1. B2 PdAl in #221, +1% [111] uniaxial strain: rMS-RPBEl average volume per atom 14.4 Å³ per atom
2. Mg2TiSiN4 in Pmn21: r2SCAN meta-GGA average volume per atom 11.5 Å³ per atom
3. PbHgTe2 in #123: vdW-DF2 average volume per atom 37.1 Å³ per atom
4. HfAu5Zn4 in #123, +1% biaxial strain parallel to (001): DFT (PBEsol) average volume per atom 16.1 Å³ per atom
5. Y3Mg4Al2 in #12: HSE06 hybrid DFT average volume per atom 24.4 Å³ per atom
6. C10H15N3O8 in #1: HSE06+D3 average volume per atom 8.5 Å³ per atom; vs experiment: volume 8.78 Å³/atom (291 K, diffraction)
7. HgI (dimercury diiodide) in #186, at a pressure of 0.5 GPa: r2SCAN+D4 average volume per atom 37.5 Å³ per atom; vs experiment: HgI (I4/mmm) at ambient pressure: volume 35.39 Å³/atom (diffraction)
8. ZrCuSi in #194: r2SCAN meta-GGA average volume per atom 15.8 Å³ per atom
9. Hf4AuCu2Ga in R-3m: r2SCAN+SOC average volume per atom 17.7 Å³ per atom
10. Pb7SiC4 in #156: r2SCAN meta-GGA average volume per atom 24.5 Å³ per atom
11. Co4AgRu5 in #123: r2SCAN meta-GGA (remark: doubtful) average volume per atom 12.9 Å³ per atom
12. CrPd2Rh in #123: DFT (PBEsol) average volume per atom 13.7 Å³ per atom
13. Ti2AlO in P63/mmc: PBEsol+U average volume per atom 13.0 Å³ per atom
14. ordered In0.2Ga0.8P in #8: GFN1-xTB (tight binding) average volume per atom 23.0 Å³ per atom
15. Al7As3Bi4 in #160: r2SCAN meta-GGA average volume per atom 27.9 Å³ per atom
16. Al4NP2Sb in #38, ordered Pm structure with 62% unlike-atom pairs: DFT (PBEsol) average volume per atom 19.1 Å³ per atom
17. Hf2AuNiCu2In2 in #115: HSE12s+SOC average volume per atom 16.7 Å³ per atom
18. U4Te3O4 in #139, +1.5% [001] uniaxial strain: MACE-MPA-0 (machine-learned potential) average volume per atom 20.3 Å³ per atom
19. 2H-tantalum disulphide: HSE06+D3(BJ) average volume per atom 18.0 Å³ per atom; vs experiment: volume 19.18 Å³/atom (diffraction)
20. CdHg4SeTe4 in #44: DFT (PBEsol) average volume per atom 33.4 Å³ per atom
21. monoclinic yttrium sesquioxide in #12, at a pressure of 20 GPa: MS1 average volume per atom 12.4 Å³ per atom; vs experiment: Y2O3 (Ia-3) at ambient pressure: volume 14.87 Å³/atom (diffraction)
22. Mg4Zn3O7 in #160: r2SCAN meta-GGA average volume per atom 9.5 Å³ per atom
23. InAl3N2As2 in #8, at a pressure of 6 GPa: MACE-MPA-0 (machine-learned potential) (remark: doubtful: it relaxed to a cell whose proportions differ from the given one's by over 8%) average volume per atom 16.2 Å³ per atom
24. BeHg3S2Te2 in #160: HISS average volume per atom 26.7 Å³ per atom
25. TaV5Rh2 in P-4m2, +1% biaxial strain in the (001) plane: PET-OMAD-S (machine-learned potential) average volume per atom 13.9 Å³ per atom
26. WSnS2Se2 in #160, at a pressure of 4.5 GPa: rev-vdW-DF2 average volume per atom 19.8 Å³ per atom
27. BaSn2Te3 in #164, ordered P3m1 structure with 17% unlike-atom pairs: DFT (PBEsol) average volume per atom 34.6 Å³ per atom
28. Sc2Si3 in Immm: r2SCAN meta-GGA average volume per atom 16.9 Å³ per atom
29. ordered SnS0.2Te0.8 in #160, +2% biaxial strain parallel to (11-20): DFT (PBEsol) average volume per atom 30.2 Å³ per atom
30. Cd3SbBr3 in #221, -1.2% biaxial strain parallel to (111): PET-MAD-S 1.6 (machine-learned potential) average volume per atom 27.9 Å³ per atom
31. Co3Ni2 in #123, +0.75% biaxial strain parallel to (110): PET-OMat-S (machine-learned potential) average volume per atom 10.9 Å³ per atom
32. Co7Pd in P-6m2, +1% biaxial strain in the (10-10) plane: MEAM (force field) average volume per atom 12.0 Å³ per atom